Simulation summary

We ran DFT-HSE06 on orthorhombic Ni2CuAl (space group Pmmm) (remark: doubtful: it includes the strain energy of another functional's geometry) and found that its heat of formation is -0.4 eV/atom. Experiment gives Ni2CuAl (alloy, Pm-3m) a formation enthalpy of -155.6 kJ/mol (high-temperature direct reaction calorimetry).

When orthorhombic Ca6HfSe5S3 (space group Fmm2) is calculated with DFT (LDA), the heat of formation is -2.0 eV/atom.

When rhombohedral CaAl2P2 (space group R-3m) is calculated with rSCAN (remark: doubtful: it includes the strain energy of another functional's geometry), the heat of formation is -0.9 eV/atom.

When YNaSTe (space group R3m) is calculated with DFT-r2SCAN, the heat of formation is -1.8 eV/atom.

When triclinic Nb3Mo2WRu3Ni3 (space group P-1) is calculated with DFT (LDA) (remark: doubtful: it includes the strain energy of another functional's geometry), the heat of formation is -0.1 eV/atom.

We ran HSE06+D3(BJ) on rhombohedral Lu2PbI2 (space group R-3m) and found that its heat of formation is -1.3 eV/atom.

When tetragonal Ge2C (space group I-4m2) is calculated with DFT-HSE06, the heat of formation is 0.6 eV/atom.

When rhombohedral MgCd2ZnO4 (space group R3m) is calculated with DFT-PBEsol, the heat of formation is -1.5 eV/atom.

We ran DFT-r2SCAN on rhombohedral LaPd2In (space group R-3m) and found that its heat of formation is -0.8 eV/atom.

When rhombohedral Cd2Zn3S3Se2 (space group R3m) is calculated with DFT-HSE06 (remark: doubtful: it includes the strain energy of another functional's geometry), the heat of formation is -0.8 eV/atom.

When monoclinic Zn2Cd3SeS4 (space group Cm) is calculated with DFT-r2SCAN, the heat of formation is -0.9 eV/atom.

We ran DFT-HSE06 on rhombohedral In4Al3As2Bi5 (space group R3m) and found that its heat of formation is -0.1 eV/atom.

When orthorhombic BaScAgS2Se (space group Cmcm) is calculated with PET-OMAD-S (machine-learned potential), the heat of formation is -1.5 eV/atom.

We ran BLYP on orthorhombic CaLaIrZn (space group Amm2) and found that its heat of formation is -0.7 eV/atom.

We ran DFT (LDA) on rhombohedral InGa3BBi5 (space group R3m) and found that its heat of formation is 0.3 eV/atom.

We ran PET-OMAD-S (machine-learned potential) on orthorhombic NbW2Mo3 (space group Amm2) and found that its heat of formation is 0.0 eV/atom.

When hexagonal NiSnO2 (space group P63/mmc) is calculated with DFT-PBEsol (remark: not the ground state; doubtful), the heat of formation is -0.8 eV/atom.

We ran DFT-PBEsol on orthorhombic KAu2PSe4 (space group I222) and found that its heat of formation is -0.3 eV/atom.

When rhombohedral InGeSb (space group R-3m) is calculated with DFT-PBEsol, the heat of formation is 0.1 eV/atom.

When Mg3Sc3Pt2 (space group P-62m) is calculated with DFT-HSE06, the heat of formation is -0.8 eV/atom.

When triclinic YLu5WO12 (space group P1) is calculated with DFT (LDA) (remark: doubtful: it includes the strain energy of another functional's geometry), the heat of formation is -3.7 eV/atom.

We ran DFT-PBEsol on trigonal BaSrPd2As2 (space group P-3m1) and found that its heat of formation is -1.0 eV/atom.

We ran r2SCAN+D3(BJ) on Li2CdSiS3Te (space group Cm) (remark: doubtful: it includes the strain energy of another functional's geometry) and found that its heat of formation is -1.0 eV/atom.

When cubic Pt7Pd (space group Fm-3m) is calculated with DFT (LDA), the heat of formation is 0.0 eV/atom.